DFT results

r²SCAN gives V4Co3CaO12 (Im-3) (remark: the magnetic order is undecided) a largest atomic moment of 2.42 μB, a magnetisation of 0.42 T, a size of the spin polarisation at Fermi level of 100 % and a lead of parallel spins over the best other order of -8 meV per magnetic atom. r²SCAN+U predicts that Ga2Fe9O12 (P-1) has a largest atomic moment of 3.47 μB, a magnetisation of 0.00 T and a lead of parallel spins over the best other order of -32 meV per magnetic atom. When Mo3Fe2AgO12 (P-1) is measured, the ordered moment is 4.62 μB (triclinic, alpha-NaFe2(MoO4)3 type, for Fe, 5 K, neutron powder diffraction). r²SCAN+U predicts that Mo3Fe2AgO12 (P-1) has a largest atomic moment of 4.01 μB, a magnetisation of 0.00 T and a lead of parallel spins over the best other order of -3 meV per magnetic atom. r²SCAN gives Zr4NiRu3 (Im-3m) a largest atomic moment of 0.68 μB, a magnetisation of 0.00 T, a size of the spin polarisation at Fermi level of 0.00 % and a lead of parallel spins over the best other order of -46 meV per magnetic atom. r²SCAN predicts that Mn3Si2Se6 (P-31c) has a largest atomic moment of 4.44 μB, a magnetisation of 0.24 T and a lead of parallel spins over the best other order of -50 meV per magnetic atom. r²SCAN predicts that MgCuO2 (Cmme) has a largest atomic moment of 0.55 μB, a magnetisation of 0.00 T and a lead of parallel spins over the best other order of -99 meV per magnetic atom. r²SCAN gives RuY6O12 (R-3) (remark: the magnetic order is undecided) a largest atomic moment of 1.10 μB, a magnetisation of 0.09 T and a lead of parallel spins over the best other order of 0.0 meV per magnetic atom. r²SCAN+rVV10 predicts that Cu2NdLa3Ba2O10 (Amm2) (remark: 4f moments left out; the magnetic order is undecided) has a largest atomic moment of 0.61 μB, a magnetisation of 0.09 T and a lead of parallel spins over the best other order of 0.0 meV per magnetic atom. r²SCAN gives GdCaO2 (R-3m) a largest atomic moment of 6.95 μB, a magnetisation of 0.00 T, a size of the spin polarisation at Fermi level of 0.00 % and a lead of parallel spins over the best other order of -25 meV per magnetic atom. r²SCAN+rVV10 gives TcRb2Cl6 (Fm-3m) a largest atomic moment of 2.06 μB, a magnetisation of 0.00 T and a lead of parallel spins over the best other order of -10 meV per magnetic atom. r²SCAN+U gives FeCu2F9 (P-3m1) a largest atomic moment of 3.95 μB, a magnetisation of 0.00 T and a lead of parallel spins over the best other order of -394 meV per magnetic atom. r²SCAN gives spinel CoNi2O4 (Fd-3m) a largest atomic moment of 2.69 μB, a magnetisation of 0.17 T, a size of the spin polarisation at Fermi level of 100 % and a lead of parallel spins over the best other order of -236 meV per magnetic atom. r²SCAN+U gives CrZnF5 (C2/c) a largest atomic moment of 2.38 μB, a magnetisation of 0.00 T and a lead of parallel spins over the best other order of -5 meV per magnetic atom. r²SCAN+U predicts that V2HoCaO6 (Pc) (remark: 4f moments left out) has a largest atomic moment of 1.41 μB, a magnetisation of 0.32 T and a lead of parallel spins over the best other order of 2 meV per magnetic atom. PBEsol predicts that Cr3InMn2Se8 (R-3m) has a largest atomic moment of 3.90 μB, a magnetisation of 0.00 T and a lead of parallel spins over the best other order of -26 meV per magnetic atom. In the lab, CaMn2P2 (P-3m1) shows an ordered moment of 4.2 μB (for Mn, give or take 0.5, at a low temperature, by neutron diffraction, on a single crystal). r²SCAN gives CaMn2P2 (P-3m1) a largest atomic moment of 3.84 μB, a magnetisation of 0.00 T and a lead of parallel spins over the best other order of -404 meV per magnetic atom. r²SCAN predicts that Ga3CoZr4 (Pmm2) has a largest atomic moment of 1.23 μB, a magnetisation of 0.00 T, a size of the spin polarisation at Fermi level of 0.00 % and a lead of parallel spins over the best other order of -35 meV per magnetic atom. r²SCAN predicts that NpY2S3 (I4/mmm) has a largest atomic moment of 3.59 μB, a magnetisation of 0.00 T, a size of the spin polarisation at Fermi level of 0.00 % and a lead of parallel spins over the best other order of -97 meV per magnetic atom. r²SCAN gives FeMn4Ge (Cmmm) a largest atomic moment of 3.42 μB, a magnetisation of 0.00 T, a size of the spin polarisation at Fermi level of 0.00 % and a lead of parallel spins over the best other order of -164 meV per magnetic atom. r²SCAN gives Co5SiB2 (I4/mcm) (remark: the magnetic order is undecided) a largest atomic moment of 1.25 μB, a magnetisation of 0.86 T, a size of the spin polarisation at Fermi level of 4 % and a lead of parallel spins over the best other order of 1 meV per magnetic atom. revTPSS gives AlUGe2 (P4/mmm) a largest atomic moment of 1.33 μB, a magnetisation of 0.00 T, a size of the spin polarisation at Fermi level of 0.00 % and a lead of parallel spins over the best other order of -40 meV per magnetic atom. r²SCAN gives Cr4AlS8 (F-43m) a largest atomic moment of 2.65 μB, a magnetisation of 0.53 T, a size of the spin polarisation at Fermi level of 100 % and a lead of parallel spins over the best other order of 16 meV per magnetic atom. r²SCAN gives CrSmB4 (Pbam) (remark: 4f moments left out) a largest atomic moment of 1.77 μB, a magnetisation of 0.00 T, a size of the spin polarisation at Fermi level of 0.00 % and a lead of parallel spins over the best other order of -247 meV per magnetic atom. In experiments on Mn2BaO3 (Immm), the ordered moment is 4.7 μB (for Mn, roughly, at 3 K, by neutron diffraction, on a powder). r²SCAN gives Mn2BaO3 (Immm) a largest atomic moment of 3.92 μB, a magnetisation of 0.00 T and a lead of parallel spins over the best other order of -129 meV per magnetic atom. r²SCAN gives TaMn3 (Fm-3m) a largest atomic moment of 3.83 μB, a magnetisation of 0.23 T, a size of the spin polarisation at Fermi level of 3 % and a lead of parallel spins over the best other order of -61 meV per magnetic atom. r²SCAN gives IrCuO4 (Cmmm) a largest atomic moment of 0.67 μB, a magnetisation of 0.00 T, a size of the spin polarisation at Fermi level of 0.00 % and a lead of parallel spins over the best other order of -33 meV per magnetic atom. r²SCAN gives Ba3Ru2O7 (I4/mmm) (remark: the magnetic order is undecided) a largest atomic moment of 1.15 μB, a magnetisation of 0.28 T, a size of the spin polarisation at Fermi level of 76 % and a lead of parallel spins over the best other order of 0.0 meV per magnetic atom. r²SCAN predicts that MgMnPF (P4/nmm) has a largest atomic moment of 3.39 μB, a magnetisation of 0.00 T and a lead of parallel spins over the best other order of -323 meV per magnetic atom. r²SCAN gives Mo3ZrN4 (Pm-3m) a largest atomic moment of 1.05 μB, a magnetisation of 0.08 T, a size of the spin polarisation at Fermi level of 9 % and a lead of parallel spins over the best other order of -69 meV per magnetic atom. r²SCAN predicts that Mg6VO8 (Fm-3m) has a largest atomic moment of 0.77 μB, a magnetisation of 0.00 T and a lead of parallel spins over the best other order of -2 meV per magnetic atom. r²SCAN gives Ti6Ga2C (P-3m1) a largest atomic moment of 0.28 μB, a magnetisation of 0.00 T, a size of the spin polarisation at Fermi level of 0.00 % and a lead of parallel spins over the best other order of -5 meV per magnetic atom. r²SCAN+rVV10 gives NaCo2(SeO4)2(OH)·H2O (Cm) a largest atomic moment of 2.53 μB, a magnetisation of 0.00 T and a lead of parallel spins over the best other order of -4 meV per magnetic atom.